Crystal	Space group	experiment	Method	Volume [Å³ per atom]
Rb9Ca5GaBr10F10	I4	-	r²SCAN+rVV10	25
ZnMg<sub>4</sub>O<sub>5</sub>	I4/m, No. 87	-	r²SCAN	9
Mo<sub>2</sub>K<sub>2</sub>O<sub>7</sub>	C2/m, No. 12	Mo2K2O7 (P-1): volume = 15.79 Å³/atom (diffraction)	r²SCAN	20
Sb<sub>2</sub>SiO<sub>5</sub>	Cmc2<sub>1</sub>, No. 36	-	HSE06	20
sodium scandium niobium oxide Na26ScNb7O32	P1, no. 1	-	r²SCAN	12
La<sub>3</sub>SiBr<sub>2</sub>	I4/mmm, No. 139	-	r²SCAN+rVV10	29
NiPd2Pt2	P4/mmm	-	r²SCAN	14
V<sub>5</sub>O<sub>20</sub>P<sub>3</sub>	P4/n, No. 85	-	r²SCAN	12
Al<sub>25</sub>Cu<sub>6</sub>Co<sub>21</sub>Ge<sub>2</sub>	Pmmm, No. 47	-	r²SCAN	12
Ta<sub>8</sub>Ir<sub>8</sub>Sr<sub>15</sub>NaO<sub>48</sub>	R3, No. 146	-	r²SCAN	13
AlGaLuGdO<sub>6</sub>	P-1, No. 2	-	HSE06	11
GeO<sub>2</sub>	Pm, No. 6	GeO2 (P42/mnm): volume = 9.20 Å³/atom (diffraction)	r²SCAN	10